| crystal | symmetry | case | experiment | theory | remark | result |
|---|---|---|---|---|---|---|
| ordered Ta0.5Nb0.5N | P-6m2 | - | - | DFT-PBEsol | - | average volume per atom 10.6 Å^3/atom |
| alpha-MgLiP | - | - | - | PET-OMat-S+D3(BJ) (machine-learned potential) | without LO-TO splitting | highest optical phonon frequency at Γ 360 cm-1 |
| AlTa3C | Pm-3m | - | - | optB88-vdW | - | DOS near EF (about ±0.2 eV) 1.395 states/eV per atom |
| B2 YMg | - | - | volume = 27.37 Å³/atom (diffraction) | AM05 | - | average volume per atom 26.8 Å^3/atom |
| ilmenite TiCdO3 | - | - | TiCdO3 (R-3): band gap = 4.0 eV (film, 151.04 nm, UV-Vis transmission) | HSEsol | - | calculated E_gap 4.57 eV |
| ZnLa | Pm-3m | with the lattice vectors of YZn | - | DFT-PBEsol | - | average nearest-neighbor distance 3.048 angstrom; average La-site bond length (8 nearest neighbors) 3.048 angstrom |
| sphalerite-type CdSe | - | (001) biaxial strain, ε∥ = +1%, ε⊥ = 0 | unstrained CdSe (P63mc): hole mass = 0.6 m_e (density-of-states) | DFT-PBE | - | direction-averaged hole mass mh (harmonic mean) 0.154 m0; energy relative to the unstrained structure 1.867 meV/atom; direction-averaged in-plane stress σip (positive for tension) 0.992 GPa |
| rock-salt KBr | - | - | bulk modulus = 15.5 GPa (298 K) | DFT-PBEsol | - | bulk elastic modulus 15 GPa |